Computed values

r²SCAN predicts that LaCuS2 (P3m1) (at 2 GPa) has a theoretical band gap of 1.76 eV. r2SCAN+rVV10 gives WMo2 (Fd-3m) a formation enthalpy of 0.45 eV per atom. r²SCAN gives In2Ga4AlN7 (Imm2) (remark: doubtful: two programs disagree under PBEsol) a formation enthalpy of -0.58 eV per atom. PBEsol predicts that Zn2AlNO2 (Cmc21) has a transverse wave speed c_T in a polycrystalline solid of 3.509 km/s and a θ_D^el of 522.5 K. TASK predicts that MgCd3HgS5 (R3m) has a theoretical band gap of 1.81 eV. r²SCAN predicts that YAu4 (I4/mmm) has a V/N of 20.3 Å³ per atom. HSE06+D3(BJ) predicts that 4H-SnS2 has a theoretical lowest direct bandgap of 2.411 eV. As measured, SnS2 (P-3m1) has a smallest direct gap of 2.88 eV (optical measurement). LDA gives CaTlO6Cl (P312) (remark: without LO-TO splitting) a highest phonon wavenumber at q = 0 (without LO–TO splitting) of 660 cm^-1.